Simulation summary

InGa2PSb2 [P3m1]
functional: PBEsol
density of states within about 0.2 eV of the Fermi level: 0.088 states/eV per atom

Nb2NiSe6 [P4_2/mnm]
functional: PBE
energy of formation: -0.48 eV/atom

MnZnAs [P4/nmm]
functional: PBE
remark: doubtful: it includes the strain energy of another functional's geometry
energy of formation: 0.05 eV/atom

PbTa2SiGe4 [P-42m]
functional: r2SCAN
density of states within about 0.2 eV of the Fermi level: 0.637 states/eV per atom

CoRh4Fe5 [P4/m]
functional: PBE
net moment: 2.14 μB/atom

cubic Laves phase Ir2Sc, (110) plane strained biaxially by -0.8%
functional: PBE
density: 14.18 g/cm³
mean distance to the nearest neighbour: 2.748 Å
shortest distance from Ir to its first shell of neighbours: 2.597 Å
longest distance from Ir to its first shell of neighbours: 2.635 Å
strain normal to the (110) plane: 0.628 %

NiAs-type nickel(II) telluride, uniaxial strain ∥ [0001]: -1%
functional: LDA
volume: 17.5 Å³/atom
measured: unstrained NiTe (P63/mmc): volume = 18.15 Å³/atom (diffraction)

TlCsBr3 [Pm-3m], uniaxial ε_[110] = +3%, ε⊥ = 0
functional: PBE
computed band gap: 0.00 eV

SnSiO4 [P-42_1m]
functional: rigid-ion Morse (force field)
volume: 10.1 Å³/atom

clinoenstatite (MgSiO3) [P21/c]
functional: PBE
computed band gap: 4.67 eV
measured: MgSiO3 (enstatite, Pbca): band gap = 8.8 eV (300 K, normal-incidence specular reflectance)

ferroelectric LiTaO3 [R3c]
functional: PBE
remark: doubtful: it includes the strain energy of another functional's geometry
energy of formation: -2.71 eV/atom
measured: formation enthalpy = -1419.2 kJ/mol, or -2.9418 eV/atom (hexagonal, 298 K)

AlSc2N3 [P-3m1]
functional: PBEsol
remark: without LO-TO splitting
top optical phonon: 698 cm-1